Simulation summary

- MgAl2Te4 [#121]: HSEsol computed VBM–CBM gap 2.26 eV
- KPrTe4 [P4/nbm]: r2SCAN meta-GGA mass density 5.30 g/cm³, signed distance to the hull of all other phases (positive above) -11 meV per atom
- Y3Mn4ZnGa [C2/m]: r2SCAN+rVV10 mass density 5.89 g/cm³, cohesive energy 3.76 eV atom⁻¹, D(E_F) 0.733 per eV per atom
- ordered ZrSe2.5S0.5 [#2]: r2SCAN+rVV10 cell volume per atom 23.4 Å^3/atom
- SrGa2P2 [#166]: r2SCAN meta-GGA cell volume per atom 22.4 Å^3/atom
- BaNiSn3 [#107]: DFT (PBE) formation energy from the elements -0.48 eV atom⁻¹
- YbZrF6 [#225]: the Hubbard-I limit (on PBEsol, with multiplets scaled to measurement) f-ion oxidation state (Hubbard-I) 2
- CsMnF4 [Pbam]: r2SCAN+U+rVV10 computed minimum vertical gap between the valence and conduction bands 2.07 eV
- NaGdF4 [P3]: r2SCAN+rVV10 formation energy from the elements -4.00 eV atom⁻¹; vs experiment: NaGdF4 (alloy, P-6): formation enthalpy = -2306 kJ/mol (298 K, oxide melt solution calorimetry)
- Pb3Bi2Te6 [R-3m]: r2SCAN meta-GGA mass density 7.73 g/cm³, signed distance to the hull of all other phases (positive above) 1 meV per atom
- SrSO4 [#31]: r2SCAN+rVV10 formation energy from the elements -2.44 eV atom⁻¹; vs experiment: SrSO4 (celestite, Pnma): formation enthalpy = -345.3 kcal/mol (298 K)
- Li2MgCl4 [#74]: DFT (PBE) formation energy from the elements -1.88 eV atom⁻¹
- CeAsS [#129]: DFT (PBEsol) formation energy from the elements -1.59 eV atom⁻¹
- NbCo3Pt4 [P4/mmm]: r2SCAN meta-GGA largest site-resolved magnetic moment 2.24 μB, magnetization 0.61 T, magnitude of the spin polarisation P at the Fermi energy 33 %, energy of the lowest non-ferromagnetic order relative to the ferromagnetic state 17 meV per magnetic atom
- BaHfSe3 [Pnma]: r2SCAN+rVV10 formation energy from the elements -1.91 eV atom⁻¹
- MnMoBr5 [#12]: r2SCAN+U+rVV10 total magnetic moment per atom 0.00 μB/atom
- Al2TeO6 [P42/mnm]: HSE06 hybrid DFT computed VBM–CBM gap 4.24 eV
- Te3I2 [#12]: r2SCAN+D4 total magnetic moment per atom 0.00 μB/atom
- MgReO3 [#161]: r2SCAN meta-GGA total magnetic moment per atom 0.00 μB/atom
- CuGeTa4Te4 [#72]: DFT (PBE) mass density 8.65 g/cm³, signed distance to the hull of all other phases (positive above) 70 meV per atom, cohesive energy 5.20 eV atom⁻¹, D(E_F) 0.21 per eV per atom
- Ca6Zr5TiF36 [#164]: PBE0 computed VBM–CBM gap 7.99 eV
- NiZnSi [#216]: r2SCAN meta-GGA mass density 6.15 g/cm³, signed distance to the hull of all other phases (positive above) 129 meV per atom, cohesive energy 3.81 eV atom⁻¹, D(E_F) 0.40 per eV per atom
- EuTa2O6 [P4/mmm]: r2SCAN meta-GGA mass density 8.23 g/cm³, cohesive energy 7.17 eV atom⁻¹, D(E_F) 0.30 per eV per atom
- KGd2CuS4 [#63]: r2SCAN+rVV10 largest site-resolved magnetic moment 6.95 μB, magnetization 0.00 T, energy of the lowest non-ferromagnetic order relative to the ferromagnetic state -4 meV per magnetic atom
- VSiF6 [Fm-3m]: r2SCAN+U cell volume per atom 13.3 Å^3/atom
- LiCaF3 [#62]: DFT (PBE) formation energy from the elements -3.50 eV atom⁻¹
- CsSbF6 [#148]: r2SCAN meta-GGA cell volume per atom 18.1 Å^3/atom; vs experiment: volume = 18.62 Å³/atom (diffraction)
- Na3U2Sb4 [#193]: DFT (PBE) total magnetic moment per atom 0.69 μB/atom
- PaAl3 [P63/mmc]: r2SCAN meta-GGA K_0 102 GPa
- TmS2 [P21/c]: r2SCAN meta-GGA (remark: 4f levels left out) computed VBM–CBM gap 0.73 eV
- CuInF6 [P-31c]: r2SCAN meta-GGA average binding energy of interstitial Li 5.35 eV atom⁻¹, volumetric swelling on lithium uptake 5.7 %, average Li intercalation voltage 5.35 V, inserted Li per f.u. 1, decomposition energy after filling with lithium (negative if stable) 12 meV per atom
- Cu3TaSe2S2 [#35]: r2SCAN meta-GGA formation energy from the elements -0.66 eV atom⁻¹